DFT results

crystal, symmetry, case, method, remark, result, expt.
Nb₂AgLiO₆, "R3, rhombohedral", -, MACE-MPA-0+D3(BJ) (machine-learned potential), -, max. Γ phonon freq. (computed cell) 850.8 cm⁻¹, -
B20 NiSi, P213, -2.4% uniaxial strain along [001], hybrid DFT (HSE06), without LO-TO splitting, highest optical phonon frequency at Γ 391 cm⁻¹, "NiSi (Pnma): highest zone-centre phonon = 398 cm⁻¹ (film, Raman scattering at room temperature)"
Pd₂Si₃, "P6₃/mmc, hexagonal", uniaxial [0001] strain of +1.2%, DFT (PBEsol), -, electronic density of states near the Fermi level (within about 0.2 eV) 0.285 states/eV per atom; ΔE vs. the undeformed cell 1.461 meV/atom; tension-positive uniaxial stress 2.364 GPa, -
Li₂CsSb, "R3̄m, rhombohedral", -, DFT (LDA), -, average electron effective mass 0.21 mₑ, -
ordered Sn₀.₅Si₀.₅O₂, "Cmmm, orthorhombic", +3% isotropic strain within the (010) plane, WC, -, average volume per atom 10.7 Å³/atom, -
ordered Mg₀.₅Hg₀.₅S₀.₂₅Se₀.₇₅, "P3m1, trigonal", -1% isotropic strain within the (101̄0) plane, DFT (PBEsol), -, ΔE vs. the undeformed cell 1.093 meV/atom; average in-plane stress (tensile positive) -0.652 GPa, -
Al₄HgAs₄Se, "R3m, rhombohedral", -, PET-OMAD-S+D3(BJ) (machine-learned potential), -, bulk modulus B 69 GPa, -
PbBaF₆, "R3̄m, rhombohedral", -, MACE-MPA-0 (machine-learned potential), -, average volume per atom 17.0 Å³/atom, volume = 15.08 Å³/atom (diffraction)
ordered RbLiMg₀.₅Zn₀.₅Se₂, "C222, orthorhombic", -, DFT (PBEsol), -, Voigt–Reuss–Hill shear modulus 15.63 GPa; Young's modulus E in the Hill approximation 39.03 GPa; max. Γ phonon freq. (computed cell) 419.7 cm⁻¹; RbLiZnSe₂–RbLiMgSe₂ mixing energy (I4̄m2 endmembers as reference) 3.202 meV/atom; Hill-averaged Poisson ratio 0.249; longitudinal wave velocity of the polycrystalline aggregate 3.421 km s⁻¹, -
PtCoRuW, "Pmmm, orthorhombic", -, PET-OMat-S (machine-learned potential), -, bulk modulus B 263 GPa, -
TiOsGa2, F-43m, -, DFT (r2SCAN), -, average volume per atom 14.5 Å³/atom, -
ordered BeS₀.₂Se₀.₈, "R3m, rhombohedral", -, hybrid DFT (HSE06), doubtful: it includes the strain energy of another functional's geometry, ΔHf -0.98 eV/atom, -
bromellite (BeO), -, -, PBE0-1/3, -, calculated smallest direct gap 11.22 eV, band gap = 10.6 eV
In3AlP2As2, R3m, on the lattice of Ga3AlP2As2, hybrid DFT (HSE06), -, calculated electronic band gap 1.56 eV, -
TaGaO₄, "Cmmm, orthorhombic", uniaxial [010] strain of +1%, vdW-DF2, -, average volume per atom 11.9 Å³/atom, -
MnNb₂, "I4/mcm, tetragonal", -, DFT (r2SCAN), -, lowest zone-center optical phonon frequency (negative if imaginary) 76.26 cm⁻¹, -